Simulation summary

Calculations on Zr5Se4 (space group I4/m) with SevenNet-l3i5 (machine-learned potential) yield an arithmetic mean of the Voigt and Reuss shear moduli of 31.97 GPa, a Young's modulus (Voigt–Reuss–Hill average) of 83.05 GPa, an elastic stiffness coefficient c11 of 92.67 GPa, an elastic stiffness coefficient c12 of 55.38 GPa, an elastic stiffness coefficient c13 of 47.51 GPa and an elastic stiffness coefficient c33 of 139.5 GPa.
Calculations on B3AlSb3As (space group Pmm2) with PBEsol yield a V/N of 19 Å3/atom.
Calculations on La2FeRhO6 (space group R-3) with SevenNet-l3i5 (machine-learned potential) yield a lowest zone-centre optic mode frequency (negative when imaginary) of 59.75 cm-1.
Calculations on Cr5B3 (space group I4/mcm) (-1.5% biaxial strain in the (001) plane) with HSE06 yield a V/N of 9 Å3/atom. When unstrained Cr5B3 (I4/mcm) is measured, the volume is 9.18 Å³/atom (diffraction).
With PET-OMat-S (machine-learned potential), we obtain for Nd2FeCoO6 (space group P4/mmm) an elastic stiffness coefficient c44 of 87.85 GPa, a Hill-averaged Poisson ratio of 0.239, a polycrystalline P-wave velocity of 6.184 km/s, a polycrystalline shear wave velocity of 3.623 km/s and a Debye temperature from elastic wave velocities of 531.2 K.
With PBEsol, we obtain for Li6PO5I (space group F-43m) a calculated band gap Eg of 5.3 eV.
With r²SCAN+rVV10, we obtain for ordered Zr0.5Ti0.5PdSi (space group R3m) (+0.8% biaxial strain in the (11-20) plane) a reciprocal of the direction-averaged inverse hole effective mass of 0.697 m₀, an energy difference ΔE with respect to the unstrained lattice of 1.810 meV atom⁻¹ and a mean in-plane normal stress in the tension-positive convention of 2.098 GPa.
Calculations on CoPd (space group R-3m) (at 12 GPa) with PBEsol yield an orbital moment of the most magnetic element of 0.092 Bohr magnetons.
With SCAN, we obtain for NbRu4Ge3 (space group I4/mmm) a DOS within ~0.2 eV of EF of 0.824 states/eV per atom.
With SevenNet-0 (machine-learned potential), we obtain for Hf5Mn4Ru (space group P4/mmm) an elastic stiffness coefficient c44 of 2.62 GPa and a Hill-averaged Poisson ratio of 0.461.
With LDA, we obtain for NpRh2Ge2 (space group I4/mmm) a ΔEf of -0.4 eV per atom.
Calculations on Rb2NaSbO4 (space group I-4) with B1WC yield a calculated band gap Eg of 4.3 eV.
Calculations on Sr3In3Ge2NbO14 (space group P321) with MACE-MPA-0 (machine-learned potential) yield a ΔEf of -2.3 eV per atom.
Calculations on La3Au3Sb2AsH3 (space group R3) with r2SCAN yield a reciprocal of the direction-averaged inverse hole effective mass of 0.178 m₀, an arithmetic mean of the Voigt and Reuss shear moduli of 42.32 GPa, a Young's modulus (Voigt–Reuss–Hill average) of 107.8 GPa, an elastic stiffness coefficient c11 of 161.8 GPa and an elastic stiffness coefficient c12 of 60.11 GPa.
Calculations on MnAl2Pb (space group P63/mmc) with r²SCAN-L (remark: doubtful) yield a largest local spin magnetic moment μ_spin of 1.658 Bohr magnetons.
Calculations on IrPd7 (space group Fm-3m) with PBEsol yield a V/N of 14 Å3/atom.